Simulation summary

At the AM05 level, BiInY6CO in F-43m (remark: doubtful: it includes the strain energy of another functional's geometry) shows a ΔHf of -1.05 eV per atom.

According to PET-OMat-S (machine-learned potential), NbAg2LiSeS3 in Cm has an isotropic shear modulus μ (Hill approximation) of 9.80 GPa, a VRH Young's modulus of 24.91 GPa, a highest zone-center phonon frequency of the computed cell of 420.4 cm-1, a ΔE_mix vs. P-42m LiAg2NbSe4 and P-42m LiAg2NbS4 of -1.087 meV atom⁻¹, an isotropic Poisson ratio (VRH) of 0.271 and an isotropic aggregate VP of 2.951 km/s.

According to r2SCAN, HgSn2Pb3Te6 in C2/m has a ΔHf of -0.33 eV per atom.

According to r2SCAN50, Al2Ga2BAs5 in R3m (under biaxial strain of +1.5% in the (10-10) plane, other dimensions fixed) has a theoretical minimum direct band gap of 2.955 eV, a ΔE vs. the undeformed cell of 6.512 meV atom⁻¹ and a mean in-plane normal stress in the tension-positive convention of 3.286 GPa.

At the r2SCAN level, Ni4Se3O in I-42m shows a ΔHf of -0.29 eV per atom.

According to WC, CuRh2Mg3 in Cmmm has an average DOS within approximately ±0.2 eV of the Fermi level of 0.227 states/eV per atom.

According to optPBE-vdW, KLuO2 in P63/mmc has an electron band mass of 0.40 m_e.

According to HSE06, WCaBa2O6 in C2/m (uniaxial [001] strain of +2%, laterally clamped) has a theoretical minimum direct band gap of 4.326 eV. Experiment gives unstrained WCaBa2O6 (I4/m) a band gap of 3.6 eV (powder, diffuse reflectance).

According to PBEsol, ordered In0.25Ga0.25Al0.5P0.5Sb0.5 in P2 ((001) biaxial strain, ε = +2.4%) has a ΔE vs. the undeformed cell of 8.003 meV atom⁻¹ and a mean in-plane normal stress in the tension-positive convention of 2.036 GPa.

According to MACE-MPA-0+D3(BJ) (machine-learned potential), YOBr in R-3m has a ΔHf of -3.20 eV per atom.

According to PBEsol, LiYCu4 in F-43m has a theoretical E_gap of 0.00 eV.

According to r2SCAN, AlB2-type ScB2 in P6/mmm (+1.5% uniaxial strain along [0001]) has an average volume per atom of 10.2 Å^3/atom. As measured, unstrained ScB2 (P6/mmm) has a volume of 10.08 Å³/atom (diffraction).

According to r2SCAN, ordered PbSe0.25Te0.75 in P4/mmm ((110) biaxial strain, ε = +3%) has an average volume per atom of 35.5 Å^3/atom.

At the PBEsol level, RhCo4 in I4/m ((001) biaxial strain, ε = +1%) shows an average volume per atom of 11.3 Å^3/atom.

According to PET-OMat-S (machine-learned potential), Ca4La4IrRu in I4/mmm (-1% biaxial strain in the (001) plane) has an average volume per atom of 36.3 Å^3/atom.

At the r2SCAN level, Co4Ni6CuAg in I4/mmm shows an average DOS within approximately ±0.4 eV of the Fermi level of 0.845 states/eV per atom, a spin polarization around the Fermi energy of -68.69 %, a highest zone-center phonon frequency of the computed cell of 279.6 cm-1, a max. atomic spin moment ms of 2.004 μ_B and a ΔE_mix vs. P4/mmm Co2Ni3Cu and P4/mmm Co2Ni3Ag of 5.994 meV atom⁻¹.

At the PET-MAD-S 1.6 (machine-learned potential) level, PtScLaSi2 in I-4m2 shows an average volume per atom of 19.9 Å^3/atom.

According to PBEsol, Al2InNAs2 in I-4m2 ((001) biaxial strain, ε = +1%) (remark: without LO-TO splitting) has a highest Γ-point phonon frequency of 423 cm-1.

According to r2SCAN+D3(BJ), SiO2 in I-42d (under uniaxial strain of +1% in the [110] direction) (remark: without LO-TO splitting) has a highest Γ-point phonon frequency of 1124 cm-1. Measurements on unstrained SiO2 (rutile (stishovite), P42/mnm) find a highest zone-centre phonon of 967 cm⁻¹ (Raman scattering).

According to LDA, NbZnIn2 in P4/mmm has an average volume per atom of 17.8 Å^3/atom.

At the r2SCAN level, ZnMg5O6 in P31m shows an average volume per atom of 11.8 Å^3/atom.

According to r2SCAN, MoMgO4 in I41/a has a ΔHf of -2.42 eV per atom. Experiment gives MoMgO4 (C2/m) a formation enthalpy of -329.9 kcal/mol (298 K).

At the r2SCAN+D4 level, Ba2CN2Br2 in C2/m ((001) biaxial strain, ε = -0.5%) (remark: without LO-TO splitting) shows a highest Γ-point phonon frequency of 2007 cm-1.

According to optB88-vdW, ordered K1.5Na0.5N2F in Cm has an average volume per atom of 16.7 Å^3/atom.

At the r2SCAN level, ordered Ga0.5Al0.5P in C2/m (P = 1 GPa) shows a longest Ga bond length in the first coordination shell of 2.502 Å and a ΔV/V of -1.204 %.

At the PBEsol level, MoHfSi2C4 in P3m1 (remark: doubtful: the cell is unstable against strain in DFT) shows a second-order elastic constant C11 of 331.3 GPa, a second-order elastic constant C12 of 129.1 GPa, a second-order elastic constant C13 of 120.5 GPa, a second-order elastic constant C33 of 402.9 GPa and a second-order elastic constant C44 of -303.9 GPa.

At the PBEsol level, Rh4TiAl3 in P4/mmm shows a lowest optical phonon frequency at Γ (imaginary shown as negative) of 132.8 cm-1.

According to PBEsol, InPdPtSc in F-43m (remark: without LO-TO splitting) has a highest Γ-point phonon frequency of 219 cm-1.

At the HSE06 level, YRu2Ga3 in P6/mmm shows a theoretical E_gap of 0.00 eV.

According to HSE06, In2Hf in P4/mmm has an average DOS within approximately ±0.4 eV of the Fermi level of 0.541 states/eV per atom.

At the PBEsol level, Al3AuHf3Si2 in P-62m shows an average DOS within approximately ±0.2 eV of the Fermi level of 0.538 states/eV per atom, an isotropic shear modulus μ (Hill approximation) of 53.08 GPa, a VRH Young's modulus of 141.6 GPa, a second-order elastic constant C11 of 194.0 GPa, a second-order elastic constant C12 of 124.5 GPa and a second-order elastic constant C13 of 109.5 GPa.

According to HSE06, GaRhNbLi in F-43m has a theoretical minimum direct band gap of 1.526 eV.